{"formula": "W3Zn2CdAl6", "sg": "Fmmm", "xc": "DFT-PBEsol", "remark": "doubtful: it relaxed to a cell whose proportions differ from the given one's by over 8%", "average volume per atom [Å³/atom]": 15.0}
{"formula": "CdLa2VO6", "sg": "R-3", "xc": "r²SCAN+D3(BJ)", "average volume per atom [Å³/atom]": 13.0}
{"formula": "HfAuIn", "sg": "F-43m", "case": "+1% biaxial strain in the (001) plane", "xc": "DFT-r2SCAN", "average volume per atom [Å³/atom]": 22.3}
{"formula": "Bi2O2Se", "sg": "I4/mmm", "case": "+2% biaxial strain in the (100) plane", "xc": "DFT-r2SCAN", "average volume per atom [Å³/atom]": 19.1, "experimental value": "unstrained Bi2O2Se (I4/mmm): volume 18.49 Å³/atom (diffraction)"}
{"formula": "Ti3TaCN", "sg": "Imm2", "xc": "PET-OMAD-S (machine-learned potential)", "average volume per atom [Å³/atom]": 12.9}
{"formula": "zinc blende mercury telluride", "case": "+1% (110) biaxial strain", "xc": "PET-OMat-S (machine-learned potential)", "average volume per atom [Å³/atom]": 37.6, "experimental value": "unstrained HgTe (F-43m): volume 34.01 Å³/atom (diffraction)"}
{"formula": "In2PSb", "sg": "I-42d", "xc": "DFT (LDA)", "average volume per atom [Å³/atom]": 28.9}
{"formula": "Nb4AsP3", "sg": "C2", "xc": "PET-OMAD-S (machine-learned potential)", "average volume per atom [Å³/atom]": 16.0}